Within r2SCAN, Ba3IrO5 (Immm) is found to have a volume of 16.7 Å^3/atom.

MgNiIn4 (I4/mcm) was studied in r2SCAN, where its volume equals 21.1 Å^3/atom.

Within HSEsol, Mg3Cd8ZnTe12 (P1) is found to have a volume of 33.2 Å^3/atom.

Within r²SCAN+U, HgCo15(CO3)16 (R-3) is found to have a volume of 9.6 Å^3/atom.

LiPd6As (I4/mmm) was studied in r2SCAN, where its volume equals 14.3 Å^3/atom.

Within HSE06+D3, Bi2Te2Se (R-3m) is found to have a volume of 30.5 Å^3/atom.

Within r2SCAN, Zr3AlC2 MAX phase is found to have a volume of 16.0 Å^3/atom.

Within r2SCAN, ScPd2 (Fddd) is found to have a volume of 16.6 Å^3/atom.

Rh3Al5 (Cmmm) was studied in r2SCAN, where its volume equals 13.9 Å^3/atom.

Within vdW-DF-cx, GeMoO2 (R-3m) is found to have a volume of 11.8 Å^3/atom.

Within r²SCAN+rVV10, ordered W0.625Mo0.375 (P4/mmm) is found to have a volume of 15.7 Å^3/atom.

As measured, TaTe2 (C2/m) has a volume of 26.32 Å³/atom (diffraction). TaTe2 (tantalum ditelluride) (P6_3/mmc) was studied in LDA, where its volume equals 25.4 Å^3/atom.

Within r²SCANh, Ir7VN16 (P1) is found to have a volume of 9.0 Å^3/atom.

Within r²SCAN+U+rVV10, TlCrO3 (Pnma) is found to have a volume of 11.0 Å^3/atom.

Within r²SCANh, MnGa26N27 (Fm-3m) is found to have a volume of 9.3 Å^3/atom.

Ti2ReRu (Fm-3m) was studied in r2SCAN, where its volume equals 14.7 Å^3/atom.